TmNi3In2 in R3m, rhombohedral was studied in r2SCAN, where its formation enthalpy equals -0.3 eV per atom.
TlBiCdTe3 in R3m was studied in r2SCAN+rVV10, where its formation enthalpy equals -0.4 eV per atom.
Within r2SCAN, Ti2Be2Al in Cmmm, orthorhombic is found to have a formation enthalpy of -0.3 eV per atom.
Na2PtPb in P63/mmc, hexagonal was studied in r2SCAN+rVV10, where its formation enthalpy equals -0.3 eV per atom.
Within r2SCAN, Ra2SrWO6 in C2/m, monoclinic is found to have a formation enthalpy of -2.9 eV per atom.
CaMn2O4 in Ama2 was studied in r2SCAN+U+rVV10, where its formation enthalpy equals -2.5 eV per atom.
rubidium hexafluorobromate in R-3m, rhombohedral was studied in r2SCAN, where its formation enthalpy equals -1.6 eV per atom.
Within PBE0, CuMn2Sn2O6(OH)4 in P21/c, monoclinic is found to have a formation enthalpy of -1.4 eV per atom.
Within r2SCAN, TiFe3N in P4/mmm, tetragonal is found to have a formation enthalpy of -0.6 eV per atom.
ScPtIn in Pnma was studied in PBE, where its formation enthalpy equals -0.9 eV per atom.
Within r2SCAN, zirconium diarsenide in Pnma, orthorhombic is found to have a formation enthalpy of -1.0 eV per atom.
Within r2SCAN+rVV10, LiAg2VO4 in Pc, monoclinic is found to have a formation enthalpy of -1.7 eV per atom.
brucite magnesium hydroxide in P-3m1, trigonal was studied in vdW-DF3-opt2, where its formation enthalpy equals -1.8 eV per atom. In experiments on it, the formation enthalpy is -924.3 kJ/mol, or -1.916 eV per atom (at 298 K).
Within PBE, Cs2NaTiCl6 in Fm-3m is found to have a formation enthalpy of -1.9 eV per atom.
Within r2SCAN, MgRh3B in Pm-3m is found to have a formation enthalpy of -0.4 eV per atom.
Within r2SCAN, NaB3C in P4/mbm is found to have a formation enthalpy of -0.2 eV per atom.